DFT results

1. B2NP [P3m1]: MACE-MPA-0 (machine-learned potential) C44 87.11 GPa, Poisson's ratio (Hill) 0.290, hardness (Vickers, empirical estimate) 13.83 GPa, polycrystalline longitudinal elastic wave velocity vl 10.07 km/s, transverse elastic wave velocity in the polycrystal 5.480 km/s, Debye temperature from elastic constants 872.9 K
2. Ga3AlSb2As2 [Pmm2], +2% biaxial strain parallel to (100): DFT-PBEsol V/N 26.5 A^3/atom
3. titanium orthosilicate [F-43m]: DFT-HSE06 computed band-gap energy 5.70 eV
4. Ge2Sb2S5 [Cm]: rev-vdW-DF2 V/N 24.4 A^3/atom
5. PtNiCu2Al4 [Pmmm]: PET-OMat-S (machine-learned potential) V/N 13.4 A^3/atom
6. RuCoPdNi [Pmmm], +3% biaxial strain parallel to (001): PET-OMat-S (machine-learned potential) V/N 13.2 A^3/atom
7. hcp chromium: DFT-PBE V/N 11.9 A^3/atom [lab value: Cr (Im-3m): volume = 11.99 Å³/atom (diffraction)]
8. fcc nickel, FM ordering: DFT-r2SCAN magnetic moment per atom 0.68 Bohr magnetons per atom [lab value: Ni (Fm-3m): saturation moment per atom = 0.6 μB (bulk)]
9. Mn3Fe3Sn2 [P-6m2], +3% biaxial strain parallel to (0001): MACE-MPA-0 (machine-learned potential) E_strain 13.89 meV per atom, ⟨σ∥⟩ (tension positive) 4.675 GPa
10. Cd2SeSO8 [Amm2]: DFT-PBEsol V/N 13.7 A^3/atom
11. MnV [Pm-3m]: DFT-PBEsol C44 98.44 GPa, Poisson's ratio (Hill) 0.288, polycrystalline longitudinal elastic wave velocity vl 7.572 km/s, transverse elastic wave velocity in the polycrystal 4.132 km/s, Debye temperature from elastic constants 607.4 K
12. ferroelectric orthorhombic zirconia, (001)-plane biaxial strain: +2%, cell clamped out of plane: DFT-r2SCAN (remark: doubtful) me* 2.28 m_e
13. shandite-type Rh3Pb2S2: AM05 density of states N(E) averaged over approximately EF ± 0.2 eV 0.527 states/eV per atom
14. Li2SbOF5 [P31], (0001)-plane biaxial strain: +1.6%, cell clamped out of plane: HSE06@PBE computed band-gap energy 4.52 eV
15. h-BN [P63/mmc], -2.4% biaxial strain in the (0001) plane: DFT (LDA) (remark: doubtful) hole effective mass (harmonic mean over directions) 0.870 m_e
16. Hf2GeO6 [Immm]: DFT-PBE (remark: doubtful: it includes the strain energy of another functional's geometry) enthalpy of formation -2.58 eV/atom